Simulation summary

## trigonal SrAu2AgZn2 in P-3m1
PBEsol+D3 results
volume: 19 Å³ per atom

## Ruddlesden-Popper Ba2ZrO4 in I4/mmm, at 6 GPa
DFT-PBEsol results
volume: 16 Å³ per atom
observed: Ba2ZrO4 (I4/mmm) at ambient pressure: volume = 17.16 Å³/atom (diffraction)

## trigonal Li2RhO2F in P-3m1
SCAN+rVV10 results
theoretical energy gap: 2.4 eV

## hexagonal YNiP in P63/mmc
PET-OMat-S (machine-learned potential) results
lowest zone-centre optic mode frequency (negative when imaginary): 124.2 cm-1